Simulation summary

Task: estimate the DFT-PBEsol result for Mo4HfSc in F-43m, no. 216 (remark: without LO-TO splitting).
Answer: highest-frequency Γ mode without LO–TO splitting 332 1/cm

Q: What does PET-OMat-S (machine-learned potential) give for Al2PtRu2Ti in Cmmm, no. 65 (remark: without LO-TO splitting)?
A: The highest-frequency Γ mode without LO–TO splitting is 336 1/cm.

Q: What does SevenNet-l3i5 (machine-learned potential) give for PtMoNbTi in F-43m, no. 216 (using the TiNbMoCo cell parameters) (remark: without LO-TO splitting)?
A: The highest-frequency Γ mode without LO–TO splitting is 237 1/cm.

Q: What does DFT-r2SCAN give for Fe2Mn4GeSi in P-4m2, no. 115 (at 4 gigapascals) (remark: doubtful; without LO-TO splitting)?
A: The highest-frequency Γ mode without LO–TO splitting is 344 1/cm.

Task: estimate the DFT-PBEsol result for NbPd2 in Immm (-1% biaxial strain in the (100) plane) (remark: without LO-TO splitting).
Answer: highest-frequency Γ mode without LO–TO splitting 209 1/cm

Task: estimate the DFT-PBEsol result for SrMgNH in R3m (remark: without LO-TO splitting).
Answer: highest-frequency Γ mode without LO–TO splitting 764 1/cm

Q: What does DFT-r2SCAN give for Na3HF2 in Immm (+1.6% uniaxial strain along [001], other dimensions held) (remark: without LO-TO splitting)?
A: The highest-frequency Γ mode without LO–TO splitting is 841 1/cm.

Task: estimate the DFT-HSE06 result for AuAlS2 in P2/c (+0.75% uniaxial strain along [001]) (remark: without LO-TO splitting).
Answer: highest-frequency Γ mode without LO–TO splitting 442 1/cm

Q: What does DFT-PBEsol give for Hg3Mg2Se3Te2 in R3m, no. 160 (+3% equibiaxial strain in (0001), other strain components zero) (remark: without LO-TO splitting)?
A: The highest-frequency Γ mode without LO–TO splitting is 282 1/cm.

Task: estimate the DFT-r2SCAN result for strontium zinc oxide (SrZnO2) in Cmcm, no. 63 (remark: without LO-TO splitting).
Answer: highest-frequency Γ mode without LO–TO splitting 656 1/cm

Q: What does DFT-r2SCAN give for Cs2PbGeBr6 in R-3 (at 3 GPa) (remark: without LO-TO splitting)?
A: The highest-frequency Γ mode without LO–TO splitting is 185 1/cm.

Q: What does DFT-PBEsol give for Cr4MnCoSe8 in F-43m, no. 216 (remark: not the ground state; without LO-TO splitting)?
A: The highest-frequency Γ mode without LO–TO splitting is 270 1/cm.

Q: What does DFT-PBEsol give for wurtzite indium arsenide (biaxial ε∥ = -3%, (0001) plane) (remark: without LO-TO splitting)?
A: The highest-frequency Γ mode without LO–TO splitting is 223 1/cm.
As measured, InAs (P63mc) has a highest zone-centre phonon of 217.2 cm⁻¹ (nanostructure, 78 K, Raman scattering).

Task: estimate the DFT-HSE06 result for thorium nitride fluoride (ThNF) in R-3m, no. 166 (biaxial ε∥ = +0.75%, (0001) plane) (remark: without LO-TO splitting).
Answer: highest-frequency Γ mode without LO–TO splitting 581 1/cm

Task: estimate the DFT-r2SCAN result for WTa2O8 in Cm, no. 8 (+2.25% equibiaxial strain in (001), other strain components zero) (remark: without LO-TO splitting).
Answer: highest-frequency Γ mode without LO–TO splitting 907 1/cm

Q: What does DFT-PBEsol give for CdLi2GeSe2Te2 in Fmm2, no. 42 (+2% equibiaxial strain in (010), other strain components zero) (remark: without LO-TO splitting)?
A: The highest-frequency Γ mode without LO–TO splitting is 350 1/cm.

Task: estimate the r²SCAN+D3(BJ) result for PdNa2H6 in Fm-3m, no. 225 (uniaxially strained by +3% along [001]) (remark: without LO-TO splitting).
Answer: highest-frequency Γ mode without LO–TO splitting 2010 1/cm

Task: estimate the DFT-PBEsol result for GaPt5 in C2/m, no. 12 (remark: without LO-TO splitting).
Answer: highest-frequency Γ mode without LO–TO splitting 202 1/cm

Q: What does DFT-r2SCAN give for selenium trioxide (SeO3) in P6322, no. 182 (remark: without LO-TO splitting)?
A: The highest-frequency Γ mode without LO–TO splitting is 660 1/cm.

Task: estimate the DFT-HSE06 result for YNi3Ag2 in P6/mmm (remark: without LO-TO splitting).
Answer: highest-frequency Γ mode without LO–TO splitting 266 1/cm

Q: What does HSE06+D3 give for indium monosulfide (InS) in Fmm2, no. 42 (remark: without LO-TO splitting)?
A: The highest-frequency Γ mode without LO–TO splitting is 298 1/cm.
When InS (Pnnm) is measured, the highest zone-centre phonon is 317.6 cm⁻¹ (single crystal, 300 K, Raman scattering).

Q: What does PET-OMat-S (machine-learned potential) give for PtIrNiNb in Pmmm, no. 47 (remark: without LO-TO splitting)?
A: The highest-frequency Γ mode without LO–TO splitting is 188 1/cm.

Task: estimate the PET-OMat-S (machine-learned potential) result for In4N3As in P3m1 (remark: without LO-TO splitting).
Answer: highest-frequency Γ mode without LO–TO splitting 507 1/cm

Q: What does r²SCAN+D3(BJ) give for Ga3Al3TeSe2S3 in P31m (-1% biaxial strain in the (0001) plane) (remark: without LO-TO splitting)?
A: The highest-frequency Γ mode without LO–TO splitting is 435 1/cm.

Task: estimate the DFT-HSE06 result for barium thiosilicate (Ba2SiS4) in Ama2, no. 40 (using the Sr2SiS4 cell parameters) (remark: without LO-TO splitting).
Answer: highest-frequency Γ mode without LO–TO splitting 552 1/cm

Task: estimate the MACE-MPA-0 (machine-learned potential) result for Al4MoTi3 in C2, no. 5 (remark: without LO-TO splitting).
Answer: highest-frequency Γ mode without LO–TO splitting 321 1/cm

Task: estimate the DFT-r2SCAN result for Zn3HgMgS5 in R3m, no. 160 (remark: without LO-TO splitting).
Answer: highest-frequency Γ mode without LO–TO splitting 393 1/cm

Task: estimate the PET-OMAD-S (machine-learned potential) result for AlGaCu2O4 in Pmma, no. 51 (remark: without LO-TO splitting).
Answer: highest-frequency Γ mode without LO–TO splitting 766 1/cm

Task: estimate the GAM result for CdHg3STe3 in Amm2 (+0.8% biaxial strain in the (001) plane) (remark: without LO-TO splitting).
Answer: highest-frequency Γ mode without LO–TO splitting 176 1/cm

Q: What does PET-OMAD-S (machine-learned potential) give for Ga5PAs2Sb2 in R3m, no. 160 (remark: without LO-TO splitting)?
A: The highest-frequency Γ mode without LO–TO splitting is 341 1/cm.

Q: What does DFT-HSE06 give for Ag3TaS2Te2 in C2 (remark: without LO-TO splitting)?
A: The highest-frequency Γ mode without LO–TO splitting is 401 1/cm.

Task: estimate the PET-OMat-S (machine-learned potential) result for CoFe7N2 in I4/mmm, no. 139 (remark: without LO-TO splitting).
Answer: highest-frequency Γ mode without LO–TO splitting 650 1/cm